Formula	Space group	Case	Functional	Volume [Å³ per atom]	experiment
tetragonal dihafnium nitride (Hf2N)	P42/mnm	ε_biax = +2% in the (001) plane	GGA-PBEsol	15.5	-
CsCl-type TiCu	-	relaxed from the CsCl structure type	GGA-PBEsol	13.9	TiCu (P4/mmm): volume = 14.08 Å³/atom (diffraction)
rhombohedral ZrSnGeSi3N8	R3m	+2.4% strain applied along the [0001] axis	GGA-PBEsol	10.4	-
Mo5Ag	P2/m	+1% uniaxial strain along [001]	GGA-PBE	16.1	-
hexagonal BaCaV2O6	P-6m2	-	PET-OMat-S (machine-learned potential)	13.5	-
monoclinic NbReSi4	C2/m	ε_biax = +0.8% in the (001) plane	PET-OMAD-S (machine-learned potential)	13.7	-
orthorhombic SnSiO4	Cmmm	+1.6% strain applied along the [100] axis	rigid-ion Morse (force field)	10.1	-
Mn6OF11	Amm2	-	PBE+U	13.4	-